| Compound | Space group | Case | Method | Remark | Result | experiment |
|---|---|---|---|---|---|---|
| Cl$_{3}$INV | P$\bar{1}$ | sheet, N = 2 layers | r2SCAN+rVV10 | - | conduction band minimum below the vacuum level 5.44 eV | - |
| GeLa$_{6}$Te$_{5}$ | C2/m | - | GGA-PBEsol | - | bulk modulus B 60 GPa | - |
| AlFe$_{5}$Ti$_{4}$ | P4/mmm | - | HSE | - | density of states N(E) averaged over approximately E$_{F}$ ± 0.2 eV 0.202 states/eV per atom | - |
| hafnium tritelluride | P2$_{1}$/m | point defect Sn$_\text{Hf}$, 25% Sn substitution | r2SCAN+rVV10 | - | density of states N(E) averaged over approximately E$_{F}$ ± 0.4 eV 0.440 states/eV per atom | - |
| PdPt$_{2}$RhSc$_{4}$ | R$\bar{3}$m | - | BEEF-vdW | - | density of states N(E) averaged over approximately E$_{F}$ ± 0.4 eV 0.660 states/eV per atom | - |
| Zr2TiN2 | C2/m | neutral N vacancy (next to 2 Ti and 4 Zr), 30-atom cell | HISS | - | density of states N(E) averaged over approximately E$_{F}$ ± 0.4 eV 0.311 states/eV per atom | - |
| CaSc$_{4}$Se$_{5}$ | C2/m | point defect Hf$_\text{Sc}$ (site 1 of 2), site fraction 1/12 | HSE | - | substitutional energy 1.72 eV | - |
| SrAgZnSi2 | I-4m2 | Li substituting for Zn, 1 in 5 | GGA-PBEsol | - | density of states N(E) averaged over approximately E$_{F}$ ± 0.4 eV 0.246 states/eV per atom | - |
| rhombohedral Bi2Se3 | R-3m | Y substituting for Bi, 1 in 14 | HSE | - | computed maximum bandgap in the neighbourhood of the Fermi energy 1.159 eV; computed energy gap between occupied and unoccupied states 1.159 eV | undoped Bi2Se3 (R-3m): optical gap 0.29 eV (295 K, onset of interband absorption in infrared transmittance) |
| Al$_{2}$C$_{2}$Ti$_{3}$W | P3m1 | - | r²SCAN | - | density of states N(E) averaged over approximately E$_{F}$ ± 0.4 eV 0.372 states/eV per atom | - |
| F$_{3}$Pb | Fm$\bar{3}$m | (001) slab, d$_{slab}$ = 4.5 Å | r2SCAN+rVV10+SOC | - | IP 8.51 eV | - |
| F$_{6}$MgMo | C2/m | point defect S$_\text{F}$ (site 1 of 2), site fraction 1/24 | HSE06+D3(BJ) | - | computed energy gap between occupied and unoccupied states 2.304 eV; net spin magnetic moment per cell 7 Bohr magnetons; highest spin moment of any atom 1.296 Bohr magnetons | - |
| HfTi3Mn2 | P4/mmm | (110) surface, 8.5 Å film | GGA-PBEsol | - | vacuum work function 4.37 eV | - |
| Al$_{5}$TaTi$_{4}$ | P4/mmm | point defect In$_\text{Al}$ (site 2 of 3), site fraction 1/20 | r2SCAN-L | - | density of states N(E) averaged over approximately E$_{F}$ ± 0.4 eV 0.776 states/eV per atom | - |
| Zr2CuS4 | I41/amd | neutral S vacancy, 28-atom cell, from the pure elements | SevenNet-0 (machine-learned potential) | - | formation energy E$_{f}$ 3.67 eV | - |
| barium yttrium oxide | Fd$\bar{3}$m | point defect Cs$_\text{Ba}$, site fraction 1/8 | HSE | doubtful: the run may have ended in a false, metastable or unconverged electronic or spin state | computed maximum bandgap in the neighbourhood of the Fermi energy 4.732 eV; computed energy gap between occupied and unoccupied states 0.000 eV | - |
| BeZnCuGaSe4 | I-4 | - | GGA-PBEsol | - | longitudinal wave velocity of the polycrystalline aggregate 4.720 km/s; aggregate shear-wave velocity V$_{S}$ 2.543 km/s; Debye temperature from elastic constants 308.5 K | - |
| LiLuTe$_{2}$ | P$\bar{3}$m1 | (11$\bar{2}$0) slab, d$_{slab}$ = 4.2 Å | DFT-LDA | - | IP 5.87 eV | - |
| Bi$_{2}$CaLi$_{2}$Na$_{2}$ | R$\bar{3}$m | (11$\bar{2}$0) slab, d$_{slab}$ = 12.3 Å | GGA-PBEsol | - | computed E$_{gap}$ 0.46 eV | - |
| IrMnTaTi | - | (110) film, t ≈ 9 Å, outermost Ir atoms replaced with Pd | HISS | - | density of states N(E) averaged over approximately E$_{F}$ ± 0.2 eV 0.362 states/eV per atom | - |
| Ga2NAs | R3m | neutral Ga-on-As antisite, 28-atom cell | r²SCAN | - | mean radial displacement of the defect's first coordination shell (positive outward) -0.020 Å; largest displacement of a host atom 0.145 Å | - |
| Al$_{2}$As$_{2}$In$_{6}$P$_{3}$Sb$_{3}$ | Cm | - | WC | - | computed E$_{gap}$ 0.00 eV | - |
| BeHgS$_{2}$ | Pmn2$_{1}$ | - | GGA-PBEsol | - | ΔE$_{f}$ -0.57 eV atom⁻¹ | - |
| CuPt$_{5}$W$_{4}$ | P4/mmm | - | optPBE-vdW | doubtful: it includes the strain energy of another functional's geometry | ΔE$_{f}$ -0.18 eV atom⁻¹ | - |
| ordered K$_{1.5}$Na$_{1.5}$Bi | P3m1 | (11$\bar{2}$0) slab, d$_{slab}$ = 5.6 Å | HSEsol | doubtful: it includes the strain energy of another functional's geometry | surface formation energy 0.23 J/m² | - |
| GaIrRuV | F$\bar{4}$3m | (110) slab, d$_{slab}$ = 8.5 Å | BEEF-vdW | - | density of states N(E) averaged over approximately E$_{F}$ ± 0.2 eV 0.679 states/eV per atom; spin polarisation in the vicinity of the Fermi level 14.15 %; highest spin moment of any atom 0.241 Bohr magnetons | - |
| alpha-titanium | P6$_{3}$/mmc | (10$\bar{1}$1) slab, d$_{slab}$ = 19.8 Å | r²SCAN | - | density of states N(E) averaged over approximately E$_{F}$ ± 0.2 eV 1.233 states/eV per atom | - |
| NiZn$_{4}$Zr$_{5}$ | P4/mmm | (110) slab, d$_{slab}$ = 9.2 Å | r2SCAN+rVV10 | - | vacuum work function 4.11 eV | - |
| BaSrAg2AsSb | Imm2 | - | optB88-vdW | doubtful: it includes the strain energy of another functional's geometry | ΔE$_{f}$ -0.86 eV atom⁻¹ | - |
| Mg$_{2}$Ni$_{9}$Zr | R$\bar{3}$m | - | r²SCAN | - | density of states N(E) averaged over approximately E$_{F}$ ± 0.4 eV 0.861 states/eV per atom | - |
| Al$_{3}$TiZr$_{2}$ | P6$_{3}$/mmc | neutral point defect Al$_\text{Ti}$, 36-atom supercell, referenced to the pure elements | r²SCAN | - | formation energy E$_{f}$ -1.05 eV | - |
| Ir$_{4}$Sb$_{4}$ScTa$_{2}$Y | Pm | - | PET-OMAD-S (machine-learned potential) | - | average volume per atom 20.6 Å³/atom | - |